{"compound": "Ag3AsS4", "space_group": "No. 31", "system": "1.5 GPa", "method": "r²SCAN", "volume [Å³ per atom]": 21.6, "measured": "Ag3AsS4 (Pmn21) at ambient pressure: volume = 22.33 Å³/atom (diffraction)"}
{"compound": "TiAlLaO5", "space_group": "No. 15", "method": "r²SCAN", "volume [Å³ per atom]": 12.5}
{"compound": "MnLiNaS2", "space_group": "No. 8", "method": "HSE", "volume [Å³ per atom]": 19.3}
{"compound": "YAgS2", "space_group": "No. 160", "method": "GGA-PBEsol", "volume [Å³ per atom]": 22.7}
{"compound": "spinel Ni2CoO4", "space_group": "No. 227", "method": "MACE-MPA-0 (machine-learned potential)", "volume [Å³ per atom]": 10.2}
{"compound": "La2Sn2O7", "space_group": "Fd-3m", "system": "-3% uniaxial strain along [001]", "method": "PET-OMAD-S (machine-learned potential)", "volume [Å³ per atom]": 14.0}
{"compound": "TiTe2", "space_group": "No. 194", "method": "vdW-DF3-opt1", "volume [Å³ per atom]": 27.0, "measured": "TiTe2 (P-3m1): volume = 26.76 Å³/atom (diffraction)"}
{"compound": "Cr2MnGeS6", "space_group": "No. 146", "system": "R3 ordering, 100% unlike pairs", "method": "GGA-PBEsol", "volume [Å³ per atom]": 16.2}